{"formula": "monoclinic Ag₅Hg₂In₅O₄₈S₁₂", "sg": "P2/m, #10", "case": "start: r²SCAN", "xc": "GW (G0W0 from r2SCAN)", "calculated bandgap [eV]": 4.06}
{"formula": "InO₃Rh perovskite", "xc": "r2SCAN meta-GGA", "calculated bandgap [eV]": 0.92}
{"formula": "rhombohedral TlAcTe₂ (thallium actinium telluride)", "sg": "R3̄m, #166", "xc": "r2SCAN+rVV10", "calculated bandgap [eV]": 1.50}
{"formula": "triclinic RbHf₄Ta₂N₉ (rubidium hafnium tantalum nitride)", "sg": "P1̄, #2", "xc": "r2SCAN meta-GGA", "calculated bandgap [eV]": 2.83}
{"formula": "cubic HgSc₂F₆ (mercury scandium fluoride)", "sg": "Fd3̄m, #227", "xc": "DD-RSH-CAM with spin-orbit coupling", "calculated bandgap [eV]": 6.56}
{"formula": "triclinic TiO(SO₄)·H₂O", "sg": "P1̄, #2", "xc": "HSE06 hybrid DFT", "calculated bandgap [eV]": 4.54}
{"formula": "tetragonal V₂RuOs₂Te (vanadium ruthenium osmium telluride)", "sg": "I4/mmm, #139", "xc": "r2SCANh", "calculated bandgap [eV]": 0.00}
{"formula": "Ti3NbN5", "sg": "Cmcm", "xc": "GGA-PBEsol", "calculated bandgap [eV]": 0.00}
{"formula": "orthorhombic magnesium silicon phosphide (MgSiP₂)", "sg": "Pna2₁, #33", "xc": "HSE06 hybrid DFT", "calculated bandgap [eV]": 2.53, "measured": "MgSiP2 (chalcopyrite, I-42d): band gap 2.34 eV (UV-vis-NIR transmittance)"}
{"formula": "α-cristobalite GeO2", "sg": "P41212", "xc": "HSE06 hybrid DFT", "calculated bandgap [eV]": 5.50, "measured": "GeO2 (rutile, P42/mnm): band gap 4.68 eV"}
{"formula": "cubic LiIn₅Se₈ (lithium indium selenide)", "sg": "P4₃32, #212", "xc": "r2SCAN+rVV10", "calculated bandgap [eV]": 0.54}
{"formula": "tetragonal O₆SbScSn", "sg": "P4₂nm, #102", "xc": "G0W0 with spin-orbit coupling", "calculated bandgap [eV]": 4.33}
{"formula": "rhombohedral BiMg₂TaO₆ (bismuth magnesium tantalum oxide)", "sg": "R3, #146", "xc": "HSE06 hybrid DFT", "calculated bandgap [eV]": 3.64}
{"formula": "In2BiSb", "sg": "I-42d", "xc": "r2SCAN+rVV10", "calculated bandgap [eV]": 0.00}
{"formula": "trigonal MgCr₉Te₁₀ (magnesium chromium telluride)", "sg": "P3̄m1, #164", "xc": "r2SCAN meta-GGA", "calculated bandgap [eV]": 0.00}
{"formula": "triclinic FGdI₈O₂₃Sn", "sg": "P1, #1", "xc": "HSE06 hybrid DFT", "calculated bandgap [eV]": 4.03}